First-principles data

tetragonal KNbO3 in P4mm, no. 99, -2.25% strain applied along the [110] axis by DFT (r2SCAN) (remark: without LO-TO splitting) -> highest zone-center phonon frequency 643 cm⁻¹ [measured: unstrained KNbO3 (orthorhombic perovskite, Amm2): highest zone-centre phonon 602 cm⁻¹ (ceramic, 300 K, Raman scattering)]
orthorhombic Ba2CuCrF8 in Fmmm, no. 69 by PET-OMat-S (machine-learned potential) (remark: without LO-TO splitting) -> highest zone-center phonon frequency 461 cm⁻¹
trigonal ordered Ge0.75Si0.25 in P-3m1, no. 164 by GFN1-xTB (tight binding) (remark: without LO-TO splitting) -> highest zone-center phonon frequency 324 cm⁻¹
hexagonal ordered Cd0.8Hg0.2S in P63mc, no. 186 by Stillinger-Weber (force field) (remark: without LO-TO splitting) -> highest zone-center phonon frequency 380 cm⁻¹